First-principles data

Within r2SCAN, the Li2O6SbTa(11-20) surface in No. 148 (5.2-Å-thick slab) is found to have a surface energy of 1.18 J/m².
An atomically thin sheet of AsGeSe was studied in PBE, where its ionization potential (IP) equals 5.65 eV.
A neutral strontium-site vacancy (V(Sr)) (4-fold site) in Si3Sr5 in No. 69 (32 atoms per supercell) was studied in PBE, where its DOS within ~0.4 eV of EF equals 0.594 states/eV per atom.
NaCl-type silver iodide was studied in PBEsol, where its lattice parameter a equals 5.985 Å.
Within PBE, C4Ge5Si3 in No. 6 is found to have a lattice parameter a of 6.093 Å, a unit-cell parameter b of 3.472 Å and a cell parameter along the c axis of 8.549 Å.
Within PET-MAD-S 1.6+D3(BJ) (machine-learned potential), a sheet of Bi4SSe3Te2 in C2/m (1 layer) is found to have a cleavage energy of 0.33 J/m².
Zinc replacing aluminum (Zn(Al)) in rocksalt aluminum arsenide in No. 225 (3.7% Zn doping) was studied in PBEsol, where its lattice parameter a equals 5.252 Å, its average nearest-neighbor distance at the 6-coordinate dopant site equals 2.647 Å and its relative change in mean atomic volume equals 0.007 %.
Within PBE, the orthorhombic dimolybdenum carbide(001) surface (10.4-Å-thick slab) is found to have a WF of 3.69 eV. In experiments on Mo2C (phase not stated), the work function is 4.74 eV.
A neutral oxygen-site vacancy (V(O)) (next to 2 Nb) in 1:2 ordered perovskite barium magnesium niobate (30 atoms per supercell) was studied in r2SCAN, where its total spin magnetic moment of the cell equals 0.001 Bohr magnetons and its largest on-site spin moment equals 0.000 Bohr magnetons.
A sheet of In2SeS in R3m (4 layers) was studied in PBE0@PBE (remark: doubtful), where its electron affinity χ equals 4.09 eV.
Ti2Ga in P63/mmc was studied in PBEsol, where its DOS within ~0.4 eV of EF equals 1.053 states/eV per atom.
Within SevenNet-0 (machine-learned potential), KLi4O5Ta in No. 2 is found to have a Voigt–Reuss–Hill shear modulus of 40.43 GPa, a polycrystalline Young's modulus (Hill) of 100.5 GPa, a Γ-point frequency of the computational cell's topmost phonon branch of 774.2 1/cm, a νH of 0.243, a polycrystalline longitudinal elastic wave velocity vl of 5.222 km/s and an isotropic aggregate VS of 3.042 km/s.
rocksalt titanium nitride in No. 225 was studied in PBE, where its average volume per atom equals 9.6 Å³ per atom. In the lab, it shows a volume of 9.51 Å³/atom (diffraction).
Within PBE, the rutile magnesium fluoride(001) surface (6.2-Å-thick slab) is found to have an ionization potential (IP) of 8.30 eV.
A (0001) film of Ru (about 9 Å thick, with Pt for the outermost Ru) was studied in PBE, where its average nearest-neighbor distance equals 2.633 Å, its vertical distance between the top and bottom atoms equals 6.633 Å and its distance from a substituted site to the nearest host atom in the film equals 2.798 Å.
Within LDA, the IrPd2Rh(010) surface in No. 12 (8.1-Å-thick slab) is found to have a WF of 4.91 eV.